First-principles data

Within hybrid DFT (HSE06), SrRhBi (P21/m) (remark: doubtful) is found to have a computed smallest valence-to-conduction band gap at the same k-point of 0.768 eV.

Within DFT-PBEsol, the (110) surface of GaAlNP (Pmc21) (15.2 Å film) is found to have a computed smallest valence-to-conduction band gap at the same k-point of 0.971 eV.

Within N12, a (1 1 0) slab of Cs2H6Si (Fm-3m) (5.9-Å-thick slab) is found to have a computed smallest valence-to-conduction band gap at the same k-point of 2.222 eV.

A (11-20) slab of BeTe2Zn (P3m1) (6.2-Å-thick slab) was studied in hybrid DFT (HSE06), where its computed smallest valence-to-conduction band gap at the same k-point equals 3.007 eV.

Within hybrid DFT (HSE06), the (010) surface of PtPdTe2Se2 (P21/c) (6.5 Å film) is found to have a computed smallest valence-to-conduction band gap at the same k-point of 0.907 eV.

Al2InP3 (Cc) was studied in hybrid DFT (HSE06), where its computed smallest valence-to-conduction band gap at the same k-point equals 2.507 eV.

Within HSEsol, Pd2Se3 (Cmcm) is found to have a computed smallest valence-to-conduction band gap at the same k-point of 1.006 eV.

A sheet of UO2F2 (R-3m) (1 layer) was studied in HSE06+D3(BJ), where its computed smallest valence-to-conduction band gap at the same k-point equals 5.101 eV and its hole effective mass mh* harmonically averaged over directions equals 4.267 m_0.

Within DFT (r2SCAN), a (11-20) slab of Br6CdSbTl (P312) (3.6-Å-thick slab) is found to have a computed smallest valence-to-conduction band gap at the same k-point of 2.353 eV.

Within BEEF-vdW, AlB3N4 (R3m) is found to have a computed smallest valence-to-conduction band gap at the same k-point of 4.273 eV.

Within hybrid DFT (HSE06), GeMg2O6Si (P2_1/c) is found to have a computed smallest valence-to-conduction band gap at the same k-point of 6.293 eV.

A freestanding sheet of ILaPt (P-3m1) (2-layer) was studied in HSE06+D3, where its computed smallest valence-to-conduction band gap at the same k-point equals 1.566 eV.

Within HISS+SOC, In2Al3P3As2 (Cm) is found to have a computed smallest valence-to-conduction band gap at the same k-point of 2.595 eV.

A (0 1 0) slab of AgAlCdTe3 (Cm) (4.4-Å-thick slab) was studied in hybrid DFT (HSE06), where its computed smallest valence-to-conduction band gap at the same k-point equals 2.792 eV.

Experimentally, Cs2SnCl6 (Fm-3m) has an optical gap of 4.39 eV (powder, UV-vis absorption edge). Cs2SnCl6 (cesium hexachlorostannate) (P-3m1) was studied in DFT (r2SCAN), where its computed smallest valence-to-conduction band gap at the same k-point equals 3.192 eV.

Measurements on bulk SiO2 (P42/mnm) find an optical gap of 8.75 eV (single crystal, 290 K, optical absorption threshold). Within hybrid DFT (HSE06), a (1 0 1) slab of cristobalite silica (P4_12_12) (4.1-Å-thick slab) (remark: doubtful) is found to have a computed smallest valence-to-conduction band gap at the same k-point of 7.284 eV.

A (0 1 0) slab of Br3LiSn (P2_1/m) (8.6-Å-thick slab) was studied in DFT (r2SCAN), where its computed smallest valence-to-conduction band gap at the same k-point equals 3.531 eV.

Within SOGGA, a (1 0 0) slab of AsCa2NZn (P2_1/m) (12.7-Å-thick slab) is found to have a computed smallest valence-to-conduction band gap at the same k-point of 0.442 eV.

A (10-10) slab of GaLiO6Pb2 (P-31m) (9.3-Å-thick slab) was studied in HSEsol, where its computed smallest valence-to-conduction band gap at the same k-point equals 1.897 eV.

A (1 1 0) slab of K2PRb (Fm-3m) (14.0-Å-thick slab) was studied in DFT (r2SCAN), where its computed smallest valence-to-conduction band gap at the same k-point equals 0.669 eV.

A (1 0 0) slab of AsCuIn2Te2 (I-4m2) (4.4-Å-thick slab) was studied in hybrid DFT (HSE06), where its computed smallest valence-to-conduction band gap at the same k-point equals 1.163 eV.

A (0 1 0) slab of CdHgTe5Zn3 (Cm) (8.8-Å-thick slab) was studied in HSE12s, where its computed smallest valence-to-conduction band gap at the same k-point equals 2.245 eV.

Within HISS+SOC, BiO6ScSr2 (P2_1/c) is found to have a computed smallest valence-to-conduction band gap at the same k-point of 4.824 eV and a hole effective mass mh* harmonically averaged over directions of 1.123 m_0.

Within DFT-PBEsol, a (11-20) slab of CdHg3S2Te2 (R3m) (4.4-Å-thick slab) is found to have a computed smallest valence-to-conduction band gap at the same k-point of 1.383 eV.